With DFT (r2SCAN), we obtain for AlAu6Mg8 (Pm-3m) an E_f of -0.49 eV per atom.

With r²SCAN+rVV10, we obtain for Ho4OsTe (P21/m) an E_f of -0.68 eV per atom.

Calculations on Tm2Co3Si (P63/mmc) with DFT (r2SCAN) yield an E_f of -0.44 eV per atom.

With r²SCAN+rVV10, we obtain for Mg15Ba2Na2 (R-3m) an E_f of -0.04 eV per atom.

Calculations on Y2CaS4 (Pnma) with hybrid DFT (HSE06) yield an E_f of -2.31 eV per atom.

Calculations on CdHgTe2 (R3m) with DFT (r2SCAN) yield an E_f of -0.38 eV per atom.

Calculations on PdTh2 (I4/mcm) with DFT (r2SCAN) yield an E_f of -0.51 eV per atom.

With DFT (r2SCAN), we obtain for Al36MnTi36Zr35 (R-3m) an E_f of -0.36 eV per atom.

With r²SCAN+rVV10, we obtain for Ga2LaLi3 (C2/m) an E_f of -0.37 eV per atom.

With DFT (r2SCAN), we obtain for KHgSb (P63/mmc) an E_f of -0.47 eV per atom.

With hybrid DFT (HSE06), we obtain for AgCuAl2S4 (I-4) an E_f of -0.94 eV per atom.

Calculations on Ir8InCu8Sr15O48 (P1) with r²SCAN+U yield an E_f of -1.85 eV per atom.

With DFT (r2SCAN), we obtain for Cu3Pt4Sb (I4/mmm) an E_f of -0.23 eV per atom.

With DFT (r2SCAN), we obtain for ZrY7Si8O28 (P1) an E_f of -3.44 eV per atom.

Calculations on SnZn7Cd16Se16S8 (Pm) with HSEsol yield an E_f of -0.75 eV per atom.

With hybrid DFT (HSE06), we obtain for ZrSrTeO6 (P312) an E_f of -2.40 eV per atom.

Calculations on Zn26BeO27 (F-43m) with hybrid DFT (HSE06) yield an E_f of -1.57 eV per atom.

With DFT (r2SCAN), we obtain for NiZrGe (P-62m) an E_f of -0.70 eV per atom.

With DFT (r2SCAN), we obtain for Sc2Sr2O5 (C2/m) an E_f of -3.42 eV per atom.

With hybrid DFT (HSE06), we obtain for Eu4H9 (I4/mmm) an E_f of -0.51 eV per atom.

With r²SCAN+rVV10, we obtain for CoCd7Hg24Se32 (Cm) an E_f of -0.33 eV per atom.

Calculations on InSc2Se (P6_3/mmc) with DFT (r2SCAN) yield an E_f of -1.13 eV per atom.

With HSE06+D3, we obtain for BaSn2Br6 (P21/c) an E_f of -1.39 eV per atom.

Calculations on BiAl23In8P32 (P-42m) with r²SCANh yield an E_f of -0.62 eV per atom.

Calculations on ZrReFe (Amm2) with r²SCAN+rVV10 yield an E_f of -0.28 eV per atom.

With r²SCAN+rVV10, we obtain for SnCu2Tl2S4 (Ibam) an E_f of -0.41 eV per atom.

With DFT (r2SCAN), we obtain for LaNiO3 (Pnma) an E_f of -2.49 eV per atom.

With DFT (r2SCAN), we obtain for Zn2La2O5 (C2/c) an E_f of -2.69 eV per atom.

Calculations on B2 ZrPd (Pm-3m) with DFT (LDA) yield an E_f of -0.60 eV per atom. Measurements on ZrPd (Cm) find a formation enthalpy of -122.6 kJ/mol (high-temperature mixing calorimetry at 1400 K).

Calculations on Ni5SbSe2 (I4/mmm) (no spin) with r²SCAN+rVV10 yield an E_f of -0.26 eV per atom.

Calculations on Fe3NiAs4 (Pm) with r²SCAN+rVV10 yield an E_f of -0.16 eV per atom.

With r²SCAN+rVV10, we obtain for LaAgI4O12 (Cc) an E_f of -0.91 eV per atom.